{"compound": "Nb4TaP5", "space_group": "#187", "method": "PET-OMAD-S (machine-learned potential)", "bulk elastic modulus [GPa]": 179}
{"compound": "AlGaO3", "space_group": "#148", "system": "pressure: 4.5 GPa", "method": "DFT-PBEsol", "a-axis lattice constant [Å]": 4.858, "unit cell dimension c [Å]": 13.16, "calculated density [g cm⁻³]": 5.358, "average nearest-neighbor distance [Å]": 1.871}
{"compound": "orthorhombic MgGeN2", "space_group": "Pna21", "system": "+1% biaxial strain in the (100) plane", "method": "DFT (LDA)", "a-axis lattice constant [Å]": 5.416, "lattice parameter b [Å]": 6.628, "unit cell dimension c [Å]": 5.185, "calculated density [g cm⁻³]": 4.460, "average nearest-neighbor distance [Å]": 1.906, "shortest center-to-vertex distance in the N coordination polyhedron [Å]": 1.848, "experimental value": "MgGeN2 (wurtzite-derived orthorhombic, Pna21): a = 5.494, b = 6.611, c = 5.166 Å (powder, on the paper's own axes); unstrained MgGeN2 (Pna21): density 4.41 g/cm³ (X-ray density, X-ray powder diffraction)"}
{"compound": "PbRbI3", "space_group": "#221", "system": "pressure: 2 GPa", "method": "DFT (LDA)", "remark": "without LO-TO splitting", "top zone-centre optical mode [cm-1]": 136}
{"compound": "AlGaNP", "space_group": "#156", "system": "biaxially strained by +2% in the (0001) plane", "method": "DFT-PBEsol", "ε⊥ (normal to the (0001) plane) [%]": -1.111}
{"compound": "InTe", "system": "free-standing 2D crystal, +2% in-plane biaxial strain", "method": "DFT-PBEsol", "ionization potential [eV]": 5.39}
{"compound": "ZrHf5N6", "space_group": "#187", "method": "DFT-PBEsol", "density of states within about 0.4 eV of the Fermi energy [states/eV per atom]": 0.245}
{"compound": "PX-phase TiPbO3", "method": "DFT-PBEsol", "calculated E_gap [eV]": 2.35}
{"compound": "cubic TiSrO3", "space_group": "#221", "system": "biaxially strained by -1% in the (001) plane", "method": "PET-MAD-S 1.6 (machine-learned potential)", "elastic strain energy [meV atom⁻¹]": 2.884, "mean in-plane normal stress in the tension-positive convention [GPa]": -3.929}
{"compound": "ZnCdP4", "space_group": "#22", "method": "PET-OMat-S (machine-learned potential)", "bulk elastic modulus [GPa]": 47}
{"compound": "CuAg3Cl2Br2", "space_group": "#166", "system": "pressure: 4 GPa", "method": "PET-OMAD-S (machine-learned potential)", "mean atomic volume [A^3/atom]": 19.1}
{"compound": "Ta2YLaO8", "space_group": "#5", "system": "(100)-plane biaxial strain: -2.4%, cell clamped out of plane", "method": "SevenNet-l3i5 (machine-learned potential)", "elastic strain energy [meV atom⁻¹]": 16.04, "mean in-plane normal stress in the tension-positive convention [GPa]": -8.486}
{"compound": "InGa3Te4", "space_group": "P3m1", "system": "+2% biaxial strain in the (0001) plane, other dimensions held", "method": "PBE+D3(BJ)", "elastic strain energy [meV atom⁻¹]": 5.957, "mean in-plane normal stress in the tension-positive convention [GPa]": 1.535}
{"compound": "Ga3In2Ti3", "space_group": "#187", "method": "DFT-PBE", "ΔHf [eV/atom]": -0.20}
{"compound": "Sn5PbBa4O15", "space_group": "#123", "system": "applied [100]–[001] shear of +6.75%", "method": "DFT-PBE", "average electron effective mass [m0]": 0.17}
{"compound": "AlBNSb", "space_group": "#187", "system": "fixed AlBNAs cell", "method": "PET-MAD-S 1.6+D3(BJ) (machine-learned potential)", "remark": "doubtful: it relaxed to a cell whose proportions differ from the given one's by over 8%; without LO-TO splitting", "top zone-centre optical mode [cm-1]": 1169}